## AlB2-type scandium diboride, under +1.5% shear between [11$\bar{2}$0] and [0001]
PW91 results
average DOS within approximately ±0.2 eV of the Fermi level: 0.312 states/eV per atom
avg. Fermi velocity v$_{F}$: 5.917 10⁵ m/s
intraband plasma frequency ω$_{p}$ (isotropic average): 5.507 eV
⟨ρλ⟩ (orientational average): 10.09 10⁻¹⁶ Ω m²
strain-induced change in total energy: 1.265 meV per atom
shear stress τ: 2.708 GPa

## LiPtAl$_{2}$ (space group Fm$\bar{3}$m, No. 225)
DFT (r2SCAN) results
average DOS within approximately ±0.2 eV of the Fermi level: 0.228 states/eV per atom
avg. Fermi velocity v$_{F}$: 10.50 10⁵ m/s

## LiPt$_{3}$ (space group Pm$\bar{3}$m, No. 221), fixed LiAu$_{3}$ cell
DFT (PBEsol) results
average DOS within approximately ±0.2 eV of the Fermi level: 0.731 states/eV per atom
avg. Fermi velocity v$_{F}$: 4.350 10⁵ m/s

## TiTaNbC$_{3}$ (space group I4mm, No. 107)
optB86b-vdW results
average DOS within approximately ±0.2 eV of the Fermi level: 0.325 states/eV per atom

## NiAs-type SnCu
PW91 results
average DOS within approximately ±0.2 eV of the Fermi level: 0.339 states/eV per atom
avg. Fermi velocity v$_{F}$: 11.71 10⁵ m/s

## PbTiSe$_{3}$ (space group P4mm, No. 99)
DFT (PBEsol) results
average DOS within approximately ±0.2 eV of the Fermi level: 0.135 states/eV per atom

## 4H-silver (space group P6$_{3}$/mmc, No. 194)
LDA+SOC results
average DOS within approximately ±0.2 eV of the Fermi level: 0.270 states/eV per atom
avg. Fermi velocity v$_{F}$: 13.62 10⁵ m/s

## A15 trivanadium silicide
LAK results
average DOS within approximately ±0.2 eV of the Fermi level: 1.344 states/eV per atom

## Sc$_{2}$PC$_{2}$ (space group I4/mmm, No. 139)
DFT (PBEsol) results
average DOS within approximately ±0.2 eV of the Fermi level: 0.292 states/eV per atom
Voigt–Reuss–Hill shear modulus: 111.8 GPa
Young's modulus E in the Hill approximation: 270.0 GPa
C$_{11}$: 268.4 GPa
C$_{12}$: 115.6 GPa
C$_{13}$: 47.61 GPa

## AlB2-type niobium diboride, under uniaxial strain of -1% in the [0001] direction
WC results
average DOS within approximately ±0.2 eV of the Fermi level: 0.328 states/eV per atom
avg. Fermi velocity v$_{F}$: 8.309 10⁵ m/s
strain-induced change in total energy: 1.166 meV per atom
applied uniaxial stress (σ > 0 for tension): -3.609 GPa

## B2 CaCd (space group Pm-3m)
DFT (PBEsol) results
average DOS within approximately ±0.2 eV of the Fermi level: 0.640 states/eV per atom
avg. Fermi velocity v$_{F}$: 7.046 10⁵ m/s
intraband plasma frequency ω$_{p}$ (isotropic average): 6.155 eV
⟨ρλ⟩ (orientational average): 10.64 10⁻¹⁶ Ω m²

## W$_{2}$Al$_{3}$ (space group I4/mmm, No. 139)
LAK results
average DOS within approximately ±0.2 eV of the Fermi level: 0.413 states/eV per atom

## Au (gold)
DFT (PBE) results
average DOS within approximately ±0.2 eV of the Fermi level: 0.292 states/eV per atom
avg. Fermi velocity v$_{F}$: 13.24 10⁵ m/s
Voigt–Reuss–Hill shear modulus: 18.33 GPa
Young's modulus E in the Hill approximation: 52.68 GPa
C$_{11}$: 154.4 GPa
C$_{12}$: 132.9 GPa
lab value: shear modulus = 28 GPa (fcc, 293 K), Young's modulus = 80 GPa (fcc, 293 K), C11 = 192.9 GPa (fcc, single crystal, 298 K, adiabatic), C12 = 161 GPa

## YTe (yttrium monotelluride) (space group P$\bar{6}$m2, No. 187)
DFT (r2SCAN) results
average DOS within approximately ±0.2 eV of the Fermi level: 1.284 states/eV per atom
avg. Fermi velocity v$_{F}$: 2.819 10⁵ m/s

## famatinite Cu$_{3}$SbS$_{4}$ (space group I$\bar{4}$2m, No. 121)
DFT (r2SCAN) results
average DOS within approximately ±0.2 eV of the Fermi level: 0.137 states/eV per atom

## WGeSi (space group I4mm)
DFT (r2SCAN) results
average DOS within approximately ±0.2 eV of the Fermi level: 0.102 states/eV per atom
intraband plasma frequency ω$_{p}$ (isotropic average): 2.610 eV
Drude plasma frequency for light polarized in the basal plane: 2.510 eV
ħω_p,c: 2.798 eV
⟨ρλ⟩ (orientational average): 52.60 10⁻¹⁶ Ω m²
resistivity–mean free path product in the basal plane: 56.57 10⁻¹⁶ Ω m²

## Ti$_{4}$CN$_{3}$ (space group Pm$\bar{3}$m, No. 221)
LAK results
average DOS within approximately ±0.2 eV of the Fermi level: 0.376 states/eV per atom

## C54 titanium disilicide (space group Fddd, No. 70)
optB88-vdW results
average DOS within approximately ±0.2 eV of the Fermi level: 0.376 states/eV per atom

## TiRuCN (space group P4/mmm, No. 123), fixed TiHfCN cell
DFT (PBEsol) results
average DOS within approximately ±0.2 eV of the Fermi level: 0.855 states/eV per atom
avg. Fermi velocity v$_{F}$: 2.944 10⁵ m/s
spin polarization P close to the Fermi level: -32.34 %
highest spin magnetic moment among all atomic sites: 0.823 Bohr magnetons

## NiPtAl (space group I4mm)
PW91 results
average DOS within approximately ±0.2 eV of the Fermi level: 0.447 states/eV per atom
avg. Fermi velocity v$_{F}$: 5.209 10⁵ m/s

## InBNAs (space group R3m, No. 160)
DFT (r2SCAN) results
remark: doubtful
average DOS within approximately ±0.2 eV of the Fermi level: 0.180 states/eV per atom

## InCu2Sb (space group P-6m2)
DFT (r2SCAN) results
average DOS within approximately ±0.2 eV of the Fermi level: 0.281 states/eV per atom
avg. Fermi velocity v$_{F}$: 10.25 10⁵ m/s
Voigt–Reuss–Hill shear modulus: 36.72 GPa
Young's modulus E in the Hill approximation: 96.72 GPa
C$_{11}$: 129.3 GPa
C$_{12}$: 84.35 GPa

## MoRuSi (space group F$\bar{4}$3m, No. 216)
rev-vdW-DF2 results
average DOS within approximately ±0.2 eV of the Fermi level: 0.178 states/eV per atom
avg. Fermi velocity v$_{F}$: 3.528 10⁵ m/s

## α-calcium
DFT (r2SCAN) results
average DOS within approximately ±0.2 eV of the Fermi level: 1.196 states/eV per atom
avg. Fermi velocity v$_{F}$: 4.626 10⁵ m/s
intraband plasma frequency ω$_{p}$ (isotropic average): 4.652 eV
⟨ρλ⟩ (orientational average): 12.71 10⁻¹⁶ Ω m²